Calculated properties

Task: estimate the r2SCAN+rVV10 result for La7SbO12 [R-3].
Answer: theoretical density 5.95 g/cm³, E_compound − E_competing phases 134 meV atom⁻¹ and atomization energy per atom 6.69 eV atom⁻¹

Task: estimate the r2SCAN, quasi-harmonic to first order result for α-quartz GeO2 [P3221].
Answer: r2SCAN-calculated average linear thermal expansivity at T = 300 K 8.1 10⁻⁶/K, mean α_L (r²SCAN, 300–1000 K) 9.6 10⁻⁶/K, mode-averaged Grüneisen parameter at 300 K calculated with the r²SCAN functional 0.45, α_V B_T (300 K, r²SCAN) 0.95 MPa/K, r2SCAN lattice thermal expansion coefficient (1/a)(da/dT) at 300 K 11.0 10⁻⁶/K and linear thermal expansion coefficient along the b axis at 300 K (r2SCAN) 11.0 10⁻⁶/K
When GeO2 (amorphous) is measured, the linear thermal expansion coefficient is 7.7 10⁻⁶/K (300 to 500 K, glass, below Tg) and the Grüneisen parameter is 0.2 (293 K). When GeO2 (phase not stated) is measured, the linear thermal expansion coefficient is 6 10⁻⁶/K (in the basal plane, 300 K).

Task: estimate the RPBE result for the (110) face of Pd2PtAs [I-4].
Answer: hydrogen adsorption energy calculated with the RPBE functional -0.33 eV

Q: What does rev-vdW-DF2 give for Ta2Pd3Te5 [Pnma]?
A: The magnetic moment is 0.00 Bohr magnetons per atom.

Task: estimate the DFT (r2SCAN) result for Cs3RbSc12Hf8N24 [P-3m1].
Answer: bulk modulus 167 GPa

Task: estimate the r2SCANh result for CuTi15O32 [C2/m] (remark: the magnetic order is undecided).
Answer: maximum atomic magnetic moment μ_max 1.11 μ_B and saturation magnetization 0.06 T

Q: What does DFT (r2SCAN) give for LiAg3O4 [P-43n]?
A: The magnetic moment is 0.00 Bohr magnetons per atom.

Task: estimate the DD-r2SCANH with spin-orbit coupling result for K2ZnZrSe3S [Cm].
Answer: minimum direct energy gap less the fundamental gap with the dielectric-dependent hybrid DD-r²SCANH 0.00 eV

Q: What does DFT (r2SCAN) give for BaMg3ZnTe5 [P213]?
A: The ΔH_f is -1.11 eV atom⁻¹.

Task: estimate the DFT (r2SCAN) result for melilite-type Sr2MgSi2O7.
Answer: atomic volume 13.8 Å^3/atom
Experimentally, it has a volume of 13.81 Å³/atom (293 K, diffraction).

Task: estimate the DFT (r2SCAN) result for the (100) face of PtGaSi [P4/nmm].
Answer: E_surf 1.16 J m⁻²

Q: What does r2SCAN+U give for LaNiF6 [P-1]?
A: The maximum atomic magnetic moment μ_max is 0.92 μ_B, the saturation magnetization is 0.00 T and the energy gain of the FM state over the most stable alternative spin configuration is -1 meV per magnetic atom.

Task: estimate the DFT (r2SCAN) result for Ba4LaO5 [I4].
Answer: degree of elongation of the equilibrium particle shape 1, Wulff shape flatness 1.01, relative area of the most exposed facet family in the Wulff construction 54 %, area-averaged γ of the equilibrium crystal shape (ECS) 0.44 J m⁻², E_f of a 5 nm nanoparticle -2.755 eV atom⁻¹ and Wulff crystal sphericity 0.88

Task: estimate the DFT (r2SCAN) result for CaAlGeN3 [Cc].
Answer: bulk modulus 165 GPa

Task: estimate the DFT (r2SCAN) result for the (105) face of Sr2Cu2ZnO2Te2 [I4/mmm].
Answer: ionization potential 3.37 eV

Task: estimate the DFT (r2SCAN) result for SrHf15O31 [P1].
Answer: theoretical density 9.59 g/cm³, E_compound − E_competing phases 69 meV atom⁻¹ and atomization energy per atom 7.66 eV atom⁻¹

Task: estimate the hybrid DFT (HSE06) result for SiHSeF [Pm].
Answer: theoretical minimum direct band gap 4.88 eV and theoretical band gap with SOC 4.35 eV

Q: What does r2SCAN+rVV10 give for the (130) face of Sr4LaAsSe4 [P42/m]?
A: The E_surf is 0.62 J m⁻².

Task: estimate the hybrid DFT (HSE06) result for SrSi6N8 [Imm2].
Answer: theoretical minimum direct band gap 4.86 eV

Q: What does DFT (r2SCAN) give for Ti4V2Ga2Ge4C3 [Cmc21]?
A: The ΔH_f is -0.59 eV atom⁻¹.

Task: estimate the r2SCAN+rVV10 result for Ba5Ru2O9I2 [R-3m].
Answer: ΔH_f -2.29 eV atom⁻¹

Q: What does DFT (r2SCAN) give for the (023) face of Ca4SiS2 [Cmcm]?
A: The E_surf is 0.70 J m⁻².

Task: estimate the DFT (r2SCAN) result for Sr3CoN3 [P63/m].
Answer: shear elastic modulus 37 GPa and elastic modulus (E) 92 GPa

Task: estimate the DFT (r2SCAN) result for RhPtSiAs [Pmn21].
Answer: ΔH_f -0.58 eV atom⁻¹

Task: estimate the DFT (r2SCAN) result for Hf2TeO7 [P21/c].
Answer: bulk modulus 138 GPa

Task: estimate the DFT (r2SCAN) result for the (20-21) face of LiMnSe2 [P-3m1].
Answer: E_surf 0.36 J m⁻²

Q: What does hybrid DFT (HSE06) give for Ga3Sb2As [Cmc21]?
A: The theoretical minimum direct band gap is 0.94 eV and the theoretical band gap with SOC is 0.74 eV.

Q: What does evGW0 from r2SCAN give for InGa3As4 [I-42m]?
A: The minimum direct band gap (evGW0) is 1.19 eV.
Experimentally, In0.25Ga0.75As (alloy, F-43m) has a band gap of 1.18 eV (film, strained on GaAs, optical measurement).

Q: What does r2SCAN+rVV10 give for Be4As2O [R-3]?
A: The ΔH_f is -0.74 eV atom⁻¹.

Q: What does DD-r2SCANH with spin-orbit coupling give for BaLuAuSe3 [Cmcm]?
A: The minimum direct energy gap less the fundamental gap with the dielectric-dependent hybrid DD-r²SCANH is 0.22 eV.

Q: What does DFT (r2SCAN) give for the (210) surface of Ti5N4 [P-1]?
A: The E_surf is 1.64 J m⁻².

Q: What does DFT (r2SCAN) give for CsTa9W4GaBi4 [Pmmm]?
A: The ΔH_f is -0.05 eV atom⁻¹.